According to DFT-r2SCAN, SrAl2O4 (space group #82) has a volume of 14.6 Å³ per atom. Experiment gives SrAl2O4 (P21) a volume of 13.71 Å³/atom (diffraction).
According to r2SCAN+rVV10, NaLiTe (space group Pnma) has a density of 3.62 g/cm³, an energy above competing phases of -25 meV/atom and a cohesive energy of 2.92 eV/atom.
At the DFT-r2SCAN level, MgRh7H2 (space group #225) shows a density of 10.67 g/cm³, a cohesive energy of 4.58 eV/atom and a states at Fermi level of 0.725 per eV per atom.
According to r2SCAN+rVV10, CsNiS2 (space group #71) has a net magnetic moment of 0.00 μB per atom.
At the DFT-r2SCAN level, CaGa2N2 (space group #166) shows a formation energy of -0.76 eV per atom.
According to DFT-HSE06, Bi2ThSe5 (space group P-3m1) has a computed least direct gap of 1.24 eV.
According to r2SCAN+U, LiMn2O4 (space group #10) has a density of 4.19 g/cm³ and an energy above competing phases of 48 meV/atom. Experiment gives LiMn2O4 (spinel, Fd-3m) a density of 4.2 g/cm³ (theoretical (X-ray) density).
At the r2SCAN+rVV10 level, NaNi2AlO6 (space group #13) shows a net magnetic moment of 0.00 μB per atom.